AlW4 (I4/m) was studied in PET-OMat-S (machine-learned potential), where its VRH shear modulus G equals 109.4 GPa, its VRH-averaged elastic modulus E equals 286.4 GPa, its second-order elastic constant C11 equals 377.2 GPa, its second-order elastic constant C12 equals 164.9 GPa, its second-order elastic constant C13 equals 193.8 GPa and its second-order elastic constant C33 equals 392.6 GPa.
Pb2HfCaO6 (F-43m, No. 216) was studied in HSE06 (remark: doubtful: two programs disagree under PBEsol), where its average nearest-neighbour interatomic distance equals 2.221 angstrom and its ⟨d⟩ from the Hf site to its 6 NNs equals 2.035 angstrom.
Within LDA, CH4N2Se (Pmc2_1, No. 26) (+3.6% shear strain between [100] and [001]) is found to have a hole effective mass m_h* harmonically averaged over directions of 1.051 m_0, an E(ε) − E(0) of 0.065 meV per atom and a σ_shear of 0.048 GPa.
Ag2PbGeO4 (P-6m2) was studied in PET-OMat-S (machine-learned potential) (remark: without LO-TO splitting), where its ω_max(Γ) equals 709 cm^-1.
C6H10Br2HgN2S4 (P-1) (at 3 GPa) was studied in r²SCAN+D3(BJ), where its atomic volume equals 11.9 Å³/atom. In experiments on C6H10Br2HgN2S4 (P-1) at ambient pressure, the volume is 14.02 Å³/atom (293 K, diffraction).
Within SevenNet-l3i5 (machine-learned potential), SnCuPd2 (P4/mmm, No. 123) (at 6 GPa) (remark: without LO-TO splitting) is found to have an ω_max(Γ) of 200 cm^-1.
Within MACE-MPA-0 (machine-learned potential), ZnIr2Cr (P4/mmm, No. 123) (remark: without LO-TO splitting) is found to have an ω_max(Γ) of 280 cm^-1.
Zn3Hg3SSe5 (P3m1, No. 156) (+3.6% biaxial strain in the (0001) plane) was studied in HSE06, where its calculated band gap equals 0.65 eV.
BiBaK (F-43m, No. 216) was studied in SOGGA, where its VRH shear modulus G equals 8.59 GPa, its VRH-averaged elastic modulus E equals 22.40 GPa, its second-order elastic constant C11 equals 33.19 GPa, its second-order elastic constant C12 equals 11.87 GPa and its second-order elastic constant C44 equals 7.44 GPa.
Cr3HfC2N2 (R-3m, No. 166) was studied in r²SCAN (remark: not the ground state; doubtful), where its frequency of the lowest Γ-point optical mode (negative values denote imaginary frequencies) equals 114.8 cm^-1.
Within optB86b-vdW, AlGa3Co4 (R-3m, No. 166) (at 6 GPa) is found to have a density of electronic states g(E) within roughly 0.2 eV on either side of the Fermi level of 0.621 states/eV per atom.
In5CdPd2 (Amm2, No. 38) (at 1 GPa) was studied in PBEsol, where its density of electronic states g(E) within roughly 0.2 eV on either side of the Fermi level equals 0.312 states/eV per atom.
RhV3Hf2 (R-3m, No. 166) was studied in r²SCAN, where its density of electronic states g(E) within roughly 0.2 eV on either side of the Fermi level equals 0.547 states/eV per atom, its VRH shear modulus G equals 73.16 GPa, its VRH-averaged elastic modulus E equals 193.8 GPa, its second-order elastic constant C11 equals 263.6 GPa, its second-order elastic constant C12 equals 126.4 GPa and its second-order elastic constant C13 equals 146.4 GPa.
Within r²SCAN, BiScMg2O6 (R3, No. 146) is found to have a second-order elastic constant C33 of 241.5 GPa, a second-order elastic constant C44 of 89.77 GPa, a polycrystalline Poisson's ratio ν (Hill average) of 0.264, a longitudinal acoustic velocity (polycrystalline average) of 6.834 km s⁻¹, a polycrystalline transverse sound velocity of 3.870 km s⁻¹ and a Debye temperature derived from elastic moduli of 567.0 K.
Within PBEsol, Sn3GeN2 (P6_3/mmc, No. 194) is found to have a ΔH_f of 0.31 eV per atom.
Zr8Ru3Zn (P4/mmm) was studied in optB86b-vdW, where its density of electronic states g(E) within roughly 0.4 eV on either side of the Fermi level equals 0.851 states/eV per atom.
Pb2Hg2SSe3 (P3m1, No. 156) was studied in M05-2X, where its calculated band gap equals 3.19 eV.
Within r²SCAN+rVV10, AlIr6Ti5 (Immm, No. 71) is found to have an atomic volume of 14.5 Å³/atom.
V2CrTe4 (Cm, No. 8) was studied in r²SCAN, where its density of electronic states g(E) within roughly 0.2 eV on either side of the Fermi level equals 0.448 states/eV per atom, its spin polarization around the Fermi energy equals 23.40 % and its largest on-site spin moment equals 3.139 Bohr magnetons.
HfZrMoTiO8 (P222) (-0.8% uniaxial strain along [010]) was studied in r²SCAN+SOC, where its largest on-site spin moment equals 1.623 Bohr magnetons and its maximum on-site orbital magnetic moment (absolute value) equals 0.065 Bohr magnetons.
Within SevenNet-0 (machine-learned potential), Ni2CoHf3Si3 (P3m1, No. 156) is found to have a K_0 of 153 GPa.
Within PBEsol, BaAl2SnO6 (R-3) (on the lattice of BaAl2PbO6) is found to have a hole effective mass m_h* harmonically averaged over directions of 1.946 m_0.
Au5Cr3 (Cmmm, No. 65) was studied in PET-OMat-S (machine-learned potential) (remark: not the ground state), where its atomic volume equals 17.2 Å³/atom.
Within PBEsol, Cr4Mo2NbZrC4 (I4mm, No. 107) (at 2.5 GPa) is found to have an atomic volume of 11.2 Å³/atom.
Within TASK, Ni7VGe2 (I4/mmm, No. 139) is found to have a density of electronic states g(E) within roughly 0.2 eV on either side of the Fermi level of 0.411 states/eV per atom.
Within LDA, AlCuOSe (P4/nmm, No. 129) (at 1 GPa) is found to have a calculated band gap of 0.00 eV.
Within HSE06, Al5Mn2Mo (I4/mmm, No. 139) (-4.5% uniaxial strain along [100], other dimensions held) is found to have a density of electronic states g(E) within roughly 0.2 eV on either side of the Fermi level of 0.297 states/eV per atom, a spin polarization around the Fermi energy of -10.34 % and a largest on-site spin moment of 3.558 Bohr magnetons.
C14H24Si2 (C2/m, No. 12) was studied in LDA (remark: doubtful), where its m_e* equals 1.99 m_0.
Within r²SCAN, PbBaTeO6 (P312, No. 149) is found to have a density of 6.301 g/cm³, an average nearest-neighbour interatomic distance of 2.053 angstrom, a lattice parameter a of 5.500 angstrom, a lattice parameter c of 5.715 angstrom and a ⟨d⟩ from the Ba site to its 6 NNs of 2.713 angstrom.
Within HSE06@PBE, Ga2AlAs3 (I-4m2) is found to have a calculated minimum direct energy gap of 1.634 eV.
Within PBEsol, CoFeCaSiGe (P4mm, No. 99) is found to have a density of electronic states g(E) within roughly 0.4 eV on either side of the Fermi level of 0.704 states/eV per atom, a spin polarization around the Fermi energy of -29.89 % and a largest on-site spin moment of 0.975 Bohr magnetons.
Within MS2, BaSrHg2P2 (P-3m1) is found to have a ΔH_f of -0.58 eV per atom.